r2SCAN gives orthorhombic Al2MgO4 in Imma, #74 a bulk modulus of 211 GPa. Measurements on Al2MgO4 (Fd-3m) find a bulk modulus of 197 GPa (polycrystal, 294 K, impulse excitation).
r2SCAN gives hexagonal RhRuV in P63/mmc, #194 a bulk modulus of 278 GPa.
r2SCAN predicts that monoclinic Ru2Lu5O12 in C2/m, #12 has a bulk modulus of 183 GPa.
r2SCAN+U predicts that triclinic SnFeMn2O6 in P1, #1 has a bulk modulus of 180 GPa.
r2SCAN gives YAgW2O8 in C2/m a bulk modulus of 115 GPa.
r2SCAN gives orthorhombic AlRuNiSc in Pmmm, #47 a bulk modulus of 164 GPa.
r2SCAN gives Zr2CO in C2/c a bulk modulus of 212 GPa.
r2SCAN gives tetragonal Pd4La2Ge3As in P4mm, #99 a bulk modulus of 113 GPa.
r2SCAN+U gives cubic VRbF3 in Pm-3m, #221 a bulk modulus of 75 GPa.
r2SCAN predicts that tetragonal ZnRuZr2 in P4/mmm, #123 has a bulk modulus of 146 GPa.
r2SCAN+U gives orthorhombic CrCoO4 in Cmcm, #63 a bulk modulus of 79 GPa.
r2SCAN predicts that Pd3CuGa4 in R3 has a bulk modulus of 142 GPa.